Al3N2As in P6_3mc, no. 186
functional: PET-OMAD-S (machine-learned potential)
remark: without LO-TO splitting
highest optical phonon frequency at Γ: 693 1/cm

Ga4AlAs3N2 in C2, no. 5, external pressure of 16 GPa
functional: DFT-HSE06
remark: without LO-TO splitting
highest optical phonon frequency at Γ: 719 1/cm

NbW3 in Immm, no. 71, external pressure of 8 GPa
functional: DFT-PBEsol
remark: without LO-TO splitting
highest optical phonon frequency at Γ: 275 1/cm

Ca2Co2BSi in Immm, no. 71, -2% isotropic strain within the (100) plane
functional: DFT-HSE06
remark: without LO-TO splitting
highest optical phonon frequency at Γ: 868 1/cm

Al2CTe in I-42d
functional: DFT-r2SCAN
remark: without LO-TO splitting
highest optical phonon frequency at Γ: 713 1/cm

CdB2SiO6 in R-3, no. 148, lattice fixed to that of CdB2GeO6
functional: DFT-PBEsol
remark: without LO-TO splitting
highest optical phonon frequency at Γ: 1189 1/cm

SnCuP in P-62m, no. 189
functional: DFT-PBEsol
remark: without LO-TO splitting
highest optical phonon frequency at Γ: 226 1/cm

HgAlTeI in P3m1, no. 156
functional: BEEF-vdW
remark: without LO-TO splitting
highest optical phonon frequency at Γ: 412 1/cm

3R-NbS2 in R3m, no. 160
functional: rVV10
remark: without LO-TO splitting
highest optical phonon frequency at Γ: 370 1/cm
experiment: highest zone-centre phonon 450 cm⁻¹ (3-layer polytype, Raman spectroscopy)

Al2CO in R-3m, +3% biaxial strain in the (11-20) plane, other dimensions held
functional: DFT-HSE06
remark: without LO-TO splitting
highest optical phonon frequency at Γ: 732 1/cm

Rb4HClBr2 in P2/m, no. 10
functional: SOGGA
remark: without LO-TO splitting
highest optical phonon frequency at Γ: 448 1/cm

Ca2Y4SO7 in R3m, no. 160, lattice fixed to that of Ca2In4SO7
functional: DFT-r2SCAN
remark: without LO-TO splitting
highest optical phonon frequency at Γ: 600 1/cm

GaAlPBi in Pmm2
functional: DFT-r2SCAN
remark: without LO-TO splitting
highest optical phonon frequency at Γ: 383 1/cm

CsMgBeF5 in P1, no. 1
functional: DFT-r2SCAN
remark: without LO-TO splitting
highest optical phonon frequency at Γ: 943 1/cm

CaTiF6 in Fm-3m, no. 225
functional: r2SCAN+D3(BJ)
remark: without LO-TO splitting
highest optical phonon frequency at Γ: 659 1/cm

Pt3Pd3Ag3In2Ga in Cmm2, no. 35
functional: DFT-PBEsol
remark: without LO-TO splitting
highest optical phonon frequency at Γ: 202 1/cm

Mg2TiSe4 in Fd-3m, at 1.5 GPa
functional: DFT-r2SCAN
remark: without LO-TO splitting
highest optical phonon frequency at Γ: 338 1/cm

NaLa2CsTe4 in P2/m, no. 10, lattice fixed to that of NaLa2TlTe4
functional: DFT-r2SCAN
remark: without LO-TO splitting
highest optical phonon frequency at Γ: 160 1/cm

AgF2H in P6_3/mmc, no. 194, [1-100]–[0001] shear strain: +3%
functional: r2SCAN+D3(BJ)
remark: without LO-TO splitting
highest optical phonon frequency at Γ: 2061 1/cm

RbSrCO3F in P-6m2
functional: DFT-PBEsol
remark: without LO-TO splitting
highest optical phonon frequency at Γ: 1432 1/cm

Sr2PtAl in R3m
functional: HISS
remark: without LO-TO splitting
highest optical phonon frequency at Γ: 288 1/cm

chalcopyrite ZnGeSb2 in I-42d, no. 122, -1.5% isotropic strain within the (001) plane
functional: DFT (LDA)
remark: without LO-TO splitting
highest optical phonon frequency at Γ: 233 1/cm

TeO2 in Fdd2, no. 43, external pressure of 10 GPa
functional: DFT-r2SCAN
remark: without LO-TO splitting
highest optical phonon frequency at Γ: 758 1/cm
experiment: TeO2 (alpha-TeO2 tetragonal, P41212) at ambient pressure: highest zone-centre phonon 784 cm⁻¹ (single crystal, polarized Raman)

SnTaS3Se in P3m1
functional: rev-vdW-DF2
remark: without LO-TO splitting
highest optical phonon frequency at Γ: 340 1/cm